Computed values

HSE06 run on K2MgGeTe4 (space group I-42m), on the lattice of K2MgSnTe4 finished: computed electronic band gap = 1.55 eV
DD-PBE0 run on α-silicon nitride (space group P31c) finished: computed electronic band gap = 6.89 eV [observed: optical gap 5.6 eV (powder, diffuse reflectance edge)]
DD-r2SCANH run on LiNbO3-type magnesium titanate, -1.5% uniaxial strain along [0001] finished: computed electronic band gap = 5.61 eV [observed: unstrained MgTiO3 (geikielite, R-3): band gap 3.7 eV]
rVV10 run on MoW₃Se₂Te₆ (space group P3m1), +2.4% uniaxial strain along [1-100] finished: computed electronic band gap = 0.23 eV
OFR2 run on L12 Pt₃Ge (space group Pm3̄m) finished: computed electronic band gap = 0.00 eV
optPBE-vdW run on strontium nitride (Sr₃N₂) (space group C2/m) finished: computed electronic band gap = 0.81 eV
TASK run on Sc₄Se₃SCl₄ (space group Fmm2), -1% biaxial strain in the (001) plane finished: computed electronic band gap = 2.34 eV
r2SCAN-L run on Ga₃Pd₂ (space group P3̄m1) finished: computed electronic band gap = 0.00 eV
HSE06+D3(BJ) run on VS2 (space group P63mc) (remark: not the ground state; doubtful) finished: computed electronic band gap = 0.00 eV
WC run on SnNbTiHf (space group P4mm) finished: computed electronic band gap = 0.00 eV
HSE06 run on Sc3Pb2 (space group R-3m) finished: computed electronic band gap = 0.00 eV
HISS+SOC run on SnCaBa₂Te₄ (space group P2/m), on the lattice of Sr2CaSnTe4 finished: computed electronic band gap = 1.65 eV
DSH+SOC run on Tl₂AsPF₈ (space group C2) finished: computed electronic band gap = 7.01 eV
PBEsol run on GaInLi₂Te₄ (space group I4̄2m) finished: computed electronic band gap = 0.80 eV
HSE06 run on Pb₂AgLiI₆ (space group R3), at 8 GPa finished: computed electronic band gap = 3.13 eV
PBEsol run on Ba2HgO2Cl2 (space group C2/m), on the lattice of Sr2HgO2Cl2 finished: computed electronic band gap = 3.73 eV